DFT results

Compound	Space group	Case	Method	Remark	Result	lab value
α-germanium telluride	R3m	biaxially strained by +1% in the (0001) plane	mBEEF	doubtful: the cell may not be fully relaxed	volume 27.1 Å³/atom	unstrained GeTe (Fm-3m): volume = 26.81 Å³/atom (diffraction)
rhombohedral AgGa	R-3m	-	HSE06	-	calculated band gap 0.00 eV	-